## Mg₁₅In (space group P6̄m2)
r²SCAN results
modulus of rigidity: 22.7 GPa
Young modulus: 57.4 GPa
Poisson ratio (ν): 0.27
ρ_calc: 2.21 g/cc
K: 40.9 GPa
AU: 0.10

## ScNi₄Au (space group F4̄3m)
r²SCAN results
modulus of rigidity: 85.4 GPa
Young modulus: 221 GPa
Poisson ratio (ν): 0.29
ρ_calc: 10.2 g/cc
K: 179 GPa
AU: 0.05

## La6Mg23C (space group Fm-3m)
r²SCAN results
modulus of rigidity: 23.9 GPa
Young modulus: 60.0 GPa
Poisson ratio (ν): 0.25
ρ_calc: 3.03 g/cc
K: 40.6 GPa
AU: 0.65

## SmCrB₄ (space group Pbam)
r²SCAN results
modulus of rigidity: 201 GPa
Young modulus: 450 GPa
Poisson ratio (ν): 0.12
ρ_calc: 6.64 g/cc
K: 197 GPa
AU: 0.08

## hexagonal TlNiF₃
r2SCAN+U results
modulus of rigidity: 31.2 GPa
Young modulus: 82.2 GPa
Poisson ratio (ν): 0.32
ρ_calc: 7.49 g/cc
K: 74.5 GPa
AU: 0.03

## ScHf4N5 (space group I4/m)
r²SCAN results
modulus of rigidity: 179 GPa
Young modulus: 439 GPa
Poisson ratio (ν): 0.23
ρ_calc: 12 g/cc
K: 270 GPa
AU: 0.22

## Ti₃VPt₁₂ (space group P4/mmm)
r²SCAN results
modulus of rigidity: 115 GPa
Young modulus: 300 GPa
Poisson ratio (ν): 0.30
ρ_calc: 17.5 g/cc
K: 254 GPa
AU: 0.41

## Cs₂PtH₆ (space group Fm3̄m)
r²SCAN results
modulus of rigidity: 5.5 GPa
Young modulus: 14.5 GPa
Poisson ratio (ν): 0.33
ρ_calc: 4.29 g/cc
K: 14.0 GPa
AU: 0.00

## ilmenite-type TiSnO₃ (space group R3̄)
r2SCAN+rVV10 results
modulus of rigidity: 30.0 GPa
Young modulus: 73.3 GPa
Poisson ratio (ν): 0.22
ρ_calc: 4.69 g/cc
K: 24.7 GPa
AU: 6.2
measured: bulk modulus 23 GPa (synchrotron powder diffraction in a diamond anvil cell to 19 GPa)

## Hf3C2Sb (space group P63/mmc)
r²SCAN results
modulus of rigidity: 93.1 GPa
Young modulus: 237 GPa
Poisson ratio (ν): 0.27
ρ_calc: 12 g/cc
K: 174 GPa
AU: 0.24

## La₂Mg₃Cu₂ (space group C2/m)
r²SCAN results
modulus of rigidity: 20.8 GPa
Young modulus: 54.6 GPa
Poisson ratio (ν): 0.31
ρ_calc: 4.76 g/cc
K: 48.5 GPa
AU: 1.6

## Y₂Pd₃Au₂ (space group C2/m)
r²SCAN results
modulus of rigidity: 39.9 GPa
Young modulus: 107 GPa
Poisson ratio (ν): 0.35
ρ_calc: 11.3 g/cc
K: 114 GPa
AU: 1.2

## CrTa₂O₆ (space group P2₁/c)
r2SCAN+U results
modulus of rigidity: 82.2 GPa
Young modulus: 212 GPa
Poisson ratio (ν): 0.29
ρ_calc: 8.10 g/cc
K: 169 GPa
AU: 0.82

## Sc₆CoGa₂ (space group P6̄2m)
r²SCAN results
modulus of rigidity: 38.4 GPa
Young modulus: 98.8 GPa
Poisson ratio (ν): 0.29
ρ_calc: 4.24 g/cc
K: 76.5 GPa
AU: 0.46

## Ca₃La₄ (space group I4/mmm)
r²SCAN results
modulus of rigidity: 12.0 GPa
Young modulus: 30.1 GPa
Poisson ratio (ν): 0.25
ρ_calc: 3.95 g/cc
K: 20.3 GPa
AU: 1.7

## NaMnSb (space group P4/nmm)
r²SCAN results
modulus of rigidity: 20.7 GPa
Young modulus: 51.2 GPa
Poisson ratio (ν): 0.23
ρ_calc: 4.47 g/cc
K: 32.1 GPa
AU: 0.34
measured: density 4.39 g/cm³ (Cu2Sb type, measured density)

## BaNiAl (space group P2₁3)
r²SCAN results
modulus of rigidity: 11.1 GPa
Young modulus: 30.8 GPa
Poisson ratio (ν): 0.39
ρ_calc: 4.86 g/cc
K: 46.0 GPa
AU: 0.00

## CuCoCrO4 (space group P4122)
r2SCAN+U results
modulus of rigidity: 79.9 GPa
Young modulus: 211 GPa
Poisson ratio (ν): 0.32
ρ_calc: 5.86 g/cc
K: 185 GPa
AU: 0.44

## Mg2AlCr3S8 (space group R-3m)
r²SCAN results
modulus of rigidity: 37.4 GPa
Young modulus: 98.2 GPa
Poisson ratio (ν): 0.31
ρ_calc: 3.07 g/cc
K: 87.9 GPa
AU: 0.82

## Ag₂PtO₄ (space group C2/m)
r²SCAN results
modulus of rigidity: 27.5 GPa
Young modulus: 74.3 GPa
Poisson ratio (ν): 0.35
ρ_calc: 8.74 g/cc
K: 67.6 GPa
AU: 4.9

## NiRh₄CuIn₂ (space group P4/mmm)
r²SCAN results
modulus of rigidity: 64.1 GPa
Young modulus: 173 GPa
Poisson ratio (ν): 0.35
ρ_calc: 10.9 g/cc
K: 189 GPa
AU: 1.8

## Sr₂Pt₃Sn (space group R3̄m)
r²SCAN results
modulus of rigidity: 39.9 GPa
Young modulus: 106 GPa
Poisson ratio (ν): 0.33
ρ_calc: 11.4 g/cc
K: 105 GPa
AU: 0.54

## MgCoRuSn (space group F4̄3m)
r²SCAN results
modulus of rigidity: 83.3 GPa
Young modulus: 207 GPa
Poisson ratio (ν): 0.25
ρ_calc: 8.36 g/cc
K: 136 GPa
AU: 0.34

## ScZnIn₂ (space group P4/mmm)
r²SCAN results
modulus of rigidity: 47.9 GPa
Young modulus: 119 GPa
Poisson ratio (ν): 0.24
ρ_calc: 6.97 g/cc
K: 74.8 GPa
AU: 0.02